Within B3PW91, In4Ga2Se5S (#156) ([1-100] axis strained uniaxially by -1.2%) is found to have a calculated minimum direct band gap of 1.640 eV.
Within LDA, CaAu2GeS2Se2 (#5) (-2.4% isotropic strain within the (100) plane) is found to have a calculated minimum direct band gap of 1.457 eV.
TlAlO2 (#46) was studied in r2SCANh, where its calculated minimum direct band gap equals 3.830 eV.
Within HSE06, Cu3TaS3Te (R3m) (-2% uniaxial strain along [1-100]) is found to have a calculated minimum direct band gap of 3.084 eV, a direction-averaged hole mass m_h (harmonic mean) of 0.596 m₀, an elastic strain energy of 1.737 meV per atom and a uniaxial stress σ (positive in tension) of -1.012 GPa.
Within HSE06, PbCu2SiTe4 (#23) is found to have a calculated minimum direct band gap of 0.702 eV and a median optical excitation energy of 3.466 eV.
Within HSE06@PBE, KSrGeO3F (#187) is found to have a calculated minimum direct band gap of 4.475 eV.
Be2Zn5S7 (#160) (+1% isotropic strain within the (0001) plane) was studied in GW (G₀W₀@r2SCAN), where its calculated minimum direct band gap equals 3.963 eV.
Within LC-ωPBE, S (C2/c) is found to have a calculated minimum direct band gap of 8.173 eV.
OsO4 (I-42m) was studied in GW (G₀W₀@HSE06), where its calculated minimum direct band gap equals 7.154 eV.
Within r2SCAN, CuCd2GaS4 (#31) is found to have a calculated minimum direct band gap of 1.080 eV.
HfZrPdS6 (#1) (-1% isotropic strain within the (010) plane) was studied in HSE06+D3, where its calculated minimum direct band gap equals 1.597 eV, its elastic strain energy equals 2.406 meV per atom and its avg. in-plane stress (+ = tension) equals -1.788 GPa.
Cu2InGaSe2Te2 (#5) was studied in HSE06, where its calculated minimum direct band gap equals 0.933 eV.
C4H6O2 (#14) (at 6 GPa) was studied in RS-DDH, where its calculated minimum direct band gap equals 8.511 eV.
Within PBE0@PBE, a two-dimensional crystal of indium(II) selenide (uniaxial strain of +1.6% parallel to the shortest primitive vector) is found to have a calculated minimum direct band gap of 2.821 eV.
Within r2SCAN0, In4GaN5 (I-4) is found to have a calculated minimum direct band gap of 1.775 eV. Experiment gives Ga0.2In0.8N (alloy, P63mc) a band gap of 0.98 eV (film, 10 K, photoluminescence).
Within r2SCAN+D3(BJ), Ti2Br3ClI2 (#6) ([001]–[010] shear strain: +4.5%) is found to have a calculated minimum direct band gap of 0.395 eV.
Within M06-2X, Cs2SeS2 (#36) ([001] axis strained uniaxially by -1%) is found to have a calculated minimum direct band gap of 4.450 eV.
Within r2SCAN+rVV10, GeH3Cl (Cmc21) is found to have a calculated minimum direct band gap of 5.356 eV.
A two-dimensional crystal of ordered GeSe0.5Te0.5 was studied in HSE12s, where its calculated minimum direct band gap equals 0.985 eV and its direction-averaged hole mass m_h (harmonic mean) equals 0.105 m₀.
Pb2Cd2ZnSe5 (#8) was studied in OFR2, where its calculated minimum direct band gap equals 1.442 eV.
chalcopyrite silver gallium disulfide (#122) (+1.6% isotropic strain within the (100) plane) was studied in GW (G₀W₀@HSE06), where its calculated minimum direct band gap equals 2.532 eV. Experimentally, unstrained AgGaS2 (chalcopyrite, I-42d) has a band gap of 2.55 eV.
ZrRuCoGa (F-43m) was studied in HSE06 (remark: doubtful), where its calculated minimum direct band gap equals 0.337 eV.
Within r2SCAN, barium dicarbide (#12) is found to have a calculated minimum direct band gap of 2.542 eV.
Within QSGW, Rb2MgHgF6 (#225) is found to have a calculated minimum direct band gap of 8.341 eV.